| Crystal | Space group | System | Theory | Result | experimental value |
|---|---|---|---|---|---|
| La4Pd2Zn2BC | I4/mmm | under uniaxial strain of -2.4% in the [100] direction | PET-MAD-S 1.6 (machine-learned potential) | minimum optical phonon frequency ω_min at the Γ point (imaginary modes negative) 20.55 cm^-1 | - |
| Ru2Ni | I4/mmm | - | MACE-MPA-0 (machine-learned potential) | cell volume per atom 13.1 Å^3/atom | - |
| full-Heusler ScCo2Sn | - | (001) in-plane biaxial strain of +1.5% | LDA | computed band gap 0.00 eV | - |
| Sr3Sc2Ag2O5Se2 | I4/mmm | - | r2SCAN | calculated density 5.598 g/cm3; ⟨d_NN⟩ 2.381 Å; a-axis lattice constant 4.134 Å; lattice parameter c 28.00 Å; mean Ag-site bond distance (CN = 4) 2.769 Å | a = 4.134, c = 27.808 Å (powder XRD) |
| Ca2La4CoNi3 | Cm | (001) in-plane biaxial strain of -1% | r2SCAN | minimum optical phonon frequency ω_min at the Γ point (imaginary modes negative) 44.21 cm^-1 | - |
| ordered Ga0.6In0.4As0.8Sb0.2 | R3m | - | PET-OMat-S+D3(BJ) (machine-learned potential) | bulk modulus 54 GPa | - |
| Sr3Se2Te | P-3m1 | - | PET-OMAD-S (machine-learned potential) | ΔE_f -1.96 eV/atom | - |
| Zn2HfO4 | Imma | - | HSE06 | calculated density 7.481 g/cm3; ⟨d_NN⟩ 2.032 Å; a-axis lattice constant 6.010 Å; b 6.286 Å; lattice parameter c 8.771 Å; mean Hf-site bond distance (CN = 6) 2.086 Å | - |
| TiW3 | P4/mmm | - | HSE06 | near-Fermi-level density of states (DOS, window half-width ≈ 0.2 eV) 0.748 states/eV per atom; average electron speed at the Fermi level 5.705 10⁵ m/s | - |
| Hf2TiSSe5 | Cm | - | rVV10 | cell volume per atom 24.3 Å^3/atom | - |
| CaGa2Al2 | P4/nmm | - | PBEsol | ΔE_f -0.33 eV/atom | - |
| CsMgZnBO3Br2 | R3 | - | r2SCAN | computed band gap 4.79 eV | - |
| KAgTiF6 | P312 | - | r2SCAN | cell volume per atom 17.2 Å^3/atom | - |
| Ti2SiC | P4/mmm | - | LDA | Debye temperature from elastic constants 645.0 K | - |
| La5Si | Cmmm | - | PBEsol | cell volume per atom 29.5 Å^3/atom | - |
| Al4N3P | Pm | (001) in-plane biaxial strain of +1.5% | PBEsol | cell volume per atom 12.7 Å^3/atom | - |